First-principles data

With CAM-B3LYP, we obtain for rhombohedral GaAlSb₂ (space group R3m) a computed energy band gap of 3.21 eV.

With LDA, we obtain for monoclinic BiSbSSe₂ (space group Cm) a computed energy band gap of 0.35 eV.

Calculations on tetragonal Zr₆WPt (space group I4/mmm) (at the lattice parameters of Nb₆WPt) with r2SCAN yield a computed energy band gap of 0.00 eV.

Calculations on TiNb2Al9 (space group Fmmm) with HSE06 yield a computed energy band gap of 0.00 eV.

With rev-vdW-DF2, we obtain for monoclinic CaBiBS₄ (space group C2/m) a computed energy band gap of 1.51 eV.

With r2SCAN, we obtain for tetragonal In₃Ga₂Al₂As₇ (space group I4̄m2) a computed energy band gap of 0.78 eV.

With r2SCANh, we obtain for zinc blende HgTe a computed energy band gap of 0.20 eV. When it is measured, the band gap is 0 eV (a semimetal, at an unstated temperature).

With PBEsol, we obtain for weberite-type La₃TaO₇ (space group Cmcm) (uniaxial strain ∥ [100]: -0.5%) a computed energy band gap of 3.43 eV. Measurements on unstrained La3TaO7 (orthorhombic weberite, Cmcm) find a band gap of 4.6 eV.

Calculations on tetragonal Fr₂AsOCl₄F (space group I4mm) (-2.4% strain along the [001] axis, no transverse cell relaxation) with HSE06 yield a computed energy band gap of 3.54 eV.

With r2SCAN+D3(BJ)-ATM, we obtain for orthorhombic YInO₃ (space group Pnma) a computed energy band gap of 3.47 eV. Measurements on YInO3 (P63cm) find a band gap of 3.8 eV (powder, diffuse reflectance edge).

With LAK, we obtain for rhombohedral Ca₂AsI (space group R3̄m) (at the lattice parameters of Ca₂PI) a computed energy band gap of 1.79 eV.

With HISS, we obtain for LiAgGa2S4 (space group I-42m) (+2.4% biaxial strain in the (001) plane) a computed energy band gap of 2.97 eV.

With GW (G0W0@r2SCAN), we obtain for tetragonal SrAl₂S₄ (space group I422) ((110) plane strained biaxially by +1.6%) a computed energy band gap of 5.72 eV.

With HSE06, we obtain for cubic Cr₃Si (space group Pm3̄n) ((001) plane strained biaxially by -2.4%) a computed energy band gap of 0.00 eV. In the lab, unstrained Cr3Si (A15, Pm-3n) shows a band gap of 0 eV (metallic, no gap).

With GW (G0W0@r2SCAN), we obtain for ScSbNi2O6 (space group R3) (-1.5% biaxial strain in the (11-20) plane, other dimensions held) (remark: not the ground state) a computed energy band gap of 4.14 eV.

With DD-PBE0, we obtain for monoclinic KTlS₅ (space group Cm) (at the lattice parameters of RbTlS₅) a computed energy band gap of 2.87 eV.

Calculations on orthorhombic Ba₂Zn₄AlGaPb₂ (space group Amm2) with BEEF-vdW yield a computed energy band gap of 0.00 eV.

With PBEsol, we obtain for rhombohedral Sr₄SnTe₅ (space group R3̄m) a computed energy band gap of 1.38 eV.

With LDA, we obtain for HfNbPd (space group P4/nmm) (on the lattice of HfNbAg) a computed energy band gap of 0.00 eV.

Calculations on NaICl2 (space group P63/mmc) with SCAN+rVV10 yield a computed energy band gap of 1.69 eV.

Calculations on trigonal RbPbSbCl₆ (space group P312) with HSE06 (remark: doubtful: a reported test of magnetic order or of stability may not show what is said of it) yield a computed energy band gap of 3.76 eV.

With HSE06, we obtain for InSn2Te3 (space group P-3m1) a computed energy band gap of 0.00 eV.

Calculations on Rb2CaMgF6 (space group Fm-3m) with HSE06 yield a computed energy band gap of 9.22 eV.

With HSE06, we obtain for monoclinic NaSbS₂ (space group C2/c) (remark: doubtful: the result may owe much to the strain of another method's geometry) a computed energy band gap of 0.90 eV. As measured, it has an optical gap of 1.73 eV (at room temperature, by diffuse reflectance, on a powder).